crystal	symmetry	system	expt.	functional	remark	result
Sb2 Se3 Te2	C2/m	-	-	HSE06+D3(BJ)	doubtful	directional harmonic mean hole mass ⟨1/m_h*⟩⁻¹ 0.517 m₀
Al2 S3	Cm	-	-	HLE16	-	directional harmonic mean hole mass ⟨1/m_h*⟩⁻¹ 1.579 m₀
Ge1 O4 V1	I41md	-	-	MGGAC	-	directional harmonic mean hole mass ⟨1/m_h*⟩⁻¹ 4.420 m₀; largest local spin magnetic moment μ_spin 1.038 μB; median optical excitation energy 6.214 eV
Ga2 Se1 Te1	Pnma	-	-	LDA	-	directional harmonic mean hole mass ⟨1/m_h*⟩⁻¹ 0.189 m₀
Ag3BrI2	Imm2	-	-	r2SCAN	-	directional harmonic mean hole mass ⟨1/m_h*⟩⁻¹ 0.553 m₀
Al8 As7 Cd2 P1 S2	Pm	-	-	PBEsol	-	directional harmonic mean hole mass ⟨1/m_h*⟩⁻¹ 0.291 m₀; median optical excitation energy 4.420 eV; energy relative to the composition-weighted average of CdAl4P4S and CdAl4As4S in their R3m forms 1.462 meV atom⁻¹
As4 Ca4 Cs1 K1 Rb2	I4mm	-	-	PBEsol+D3(BJ)	-	directional harmonic mean hole mass ⟨1/m_h*⟩⁻¹ 1.035 m₀; energy relative to the composition-weighted average of CsRbCa2As2 and KRbCa2As2 in their P4mm forms 0.210 meV atom⁻¹
Ag3 Cu1 Li4 O8 Sr4	Pm	-	-	PBEsol	-	directional harmonic mean hole mass ⟨1/m_h*⟩⁻¹ 1.026 m₀
Ag1 I2 Rb1	I-4m2	-	-	TM	-	directional harmonic mean hole mass ⟨1/m_h*⟩⁻¹ 0.735 m₀
Mg1 S2 Se2 Ta2	Pnnm	-	-	SOGGA	doubtful: the gap is so narrow that the bands may be inverted	directional harmonic mean hole mass ⟨1/m_h*⟩⁻¹ 0.626 m₀
VPO5	P4/nmm	-	-	r2SCAN	-	directional harmonic mean hole mass ⟨1/m_h*⟩⁻¹ 1.981 m₀
GaAl4N5	Immm	-	-	LAK	-	directional harmonic mean hole mass ⟨1/m_h*⟩⁻¹ 0.671 m₀
Ba2 Br2 Hg1 O2	C2/m	-	-	r2SCAN	doubtful	directional harmonic mean hole mass ⟨1/m_h*⟩⁻¹ 3.010 m₀
Ge1 Hg2 Te4	Fmm2	-	Ge1 Hg2 Te4 (I-4): hole mass = 0.21 m_e (polycrystal, 323 K, density-of-states mass from Seebeck and Hall data)	AM05	-	directional harmonic mean hole mass ⟨1/m_h*⟩⁻¹ 0.178 m₀
Br1 O1 Sc1	Pmmn	nanosheet, 2 layers	-	r²SCAN+D3(BJ)-ATM	-	directional harmonic mean hole mass ⟨1/m_h*⟩⁻¹ 1.137 m₀
Ir1 P8 Rh3	P1	-	-	r2SCAN	-	directional harmonic mean hole mass ⟨1/m_h*⟩⁻¹ 0.324 m₀; median optical excitation energy 3.718 eV; energy relative to the composition-weighted average of RhP2 and IrP2 in their P21/c forms -0.606 meV atom⁻¹
Ba5 Bi2 O2	C2/m	-	-	PBEsol+D3	doubtful	directional harmonic mean hole mass ⟨1/m_h*⟩⁻¹ 1.003 m₀
Ca1 H4 Rb2	I4/mmm	-	-	HSE06	-	directional harmonic mean hole mass ⟨1/m_h*⟩⁻¹ 1.670 m₀
Ga2 I6 Sn1	R3	nanosheet, 4 layers	-	r²SCAN+D3(BJ)	-	directional harmonic mean hole mass ⟨1/m_h*⟩⁻¹ 5.514 m₀
Co1 Ir3 P4 Sb4	P1	-	-	PBEsol	-	directional harmonic mean hole mass ⟨1/m_h*⟩⁻¹ 0.412 m₀; energy relative to the composition-weighted average of IrSbP and CoSbP in their P21/c forms 15.87 meV atom⁻¹
Al8 As1 Ga2 P4 Sb5	C2	-	-	r2SCAN	-	directional harmonic mean hole mass ⟨1/m_h*⟩⁻¹ 0.230 m₀; energy relative to the composition-weighted average of GaAl4P2As3 and GaAl4P2Sb3 in their Imm2 forms 11.73 meV atom⁻¹
I1 Si2 Te2	P-1	-	-	GLLB-SC	-	directional harmonic mean hole mass ⟨1/m_h*⟩⁻¹ 0.593 m₀
Ag1 F8 Ga1 Ni2	Cmmm	-	-	HISS	doubtful	directional harmonic mean hole mass ⟨1/m_h*⟩⁻¹ 2.651 m₀
Hf2 Ni1 Pd1 Si2	R3m	-	-	PBEsol	-	directional harmonic mean hole mass ⟨1/m_h*⟩⁻¹ 0.699 m₀; polycrystalline shear modulus in the Voigt-Reuss-Hill approximation 75.50 GPa; modulus of elasticity (Hill average) 195.9 GPa; C11 263.2 GPa; C12 114.9 GPa; C13 104.2 GPa